Task: estimate the DD-RSH-CAM result for the aluminum vanadium oxide AlVO4 (space group F-43m) (+1% equibiaxial strain in (001)).
Answer: theoretical direct gap Eg,dir 8.433 eV

Task: estimate the HSE12s result for the silver titanium fluoride Ag3TiF7 (space group R3m) (ε_[11-20] = +2%, uniaxial).
Answer: theoretical direct gap Eg,dir 3.887 eV

Q: What does HSE06+D3 give for AlSBr (space group Pmn21) (on the lattice of GaSBr)?
A: The theoretical direct gap Eg,dir is 3.884 eV.

Task: estimate the HISS+SOC result for RbSnH (space group P21/m).
Answer: theoretical direct gap Eg,dir 1.080 eV and hole eff. mass (directional harmonic avg.) 0.564 m0

Q: What does r²SCAN give for Au2ZnSiS4 (space group Pmn21)?
A: The theoretical direct gap Eg,dir is 1.925 eV.

Task: estimate the r2SCAN50 result for Cd5Hg3S8 (space group P3m1) (-3% biaxial strain in the (0001) plane).
Answer: theoretical direct gap Eg,dir 3.633 eV

Q: What does HSE06 give for InAsO4 (space group I41/amd)?
A: The theoretical direct gap Eg,dir is 3.821 eV.

Task: estimate the mTASK result for the rubidium yttrium scandium selenide Rb2YScSe4 (space group P2/m) (uniaxially strained by +2.4% along [001], zero transverse strain).
Answer: theoretical direct gap Eg,dir 3.048 eV

Q: What does HSE06 give for YN (space group P63/mmc)?
A: The theoretical direct gap Eg,dir is 1.976 eV.
Experiment gives YN (Fm-3m) a smallest direct gap of 1.45 eV (powder, optical absorption edge).

Q: What does DD-r2SCANH give for wurtzite BeTe (pressurized to 2 GPa)?
A: The theoretical direct gap Eg,dir is 3.935 eV.
Measurements on BeTe (F-43m) at ambient pressure find a smallest direct gap of 4.2 eV.

Q: What does HSE06 give for the cadmium oxide CdO (space group P3m1)?
A: The theoretical direct gap Eg,dir is 1.018 eV.
Measurements on CdO (Fm-3m) find a smallest direct gap of 2.29 eV (polycrystal, optical, degenerate n-type, annealed at 1000 C, Burstein shifted, photocurrent spectroscopy).

Q: What does HSE12s+SOC give for paratellurite (TeO2) (uniaxially strained by +2.4% along [100], zero transverse strain)?
A: The theoretical direct gap Eg,dir is 4.181 eV.
Experimentally, unstrained TeO2 (alpha-TeO2 (paratellurite), P41212) has a smallest direct gap of 3.79 eV (powder, diffuse reflectance spectroscopy).

Task: estimate the HSE06 result for Mg2GeO4 (space group Imma).
Answer: theoretical direct gap Eg,dir 5.064 eV
As measured, Mg2GeO4 (spinel, Fd-3m) has an optical gap of 5.1 eV (film, spectroscopic ellipsometry).

Task: estimate the B3LYP+SOC result for Ba3Se2Te (space group P-3m1) (on the lattice of Pb3Se2Te).
Answer: theoretical direct gap Eg,dir 2.299 eV

Q: What does r²SCAN give for the rubidium gold iodide Rb2AuI (space group Cmcm)?
A: The theoretical direct gap Eg,dir is 0.805 eV.

Task: estimate the r2SCAN+SOC result for NbTaAu2Ag4S8 (space group P-4m2) (-2% equibiaxial strain in (001)).
Answer: theoretical direct gap Eg,dir 1.744 eV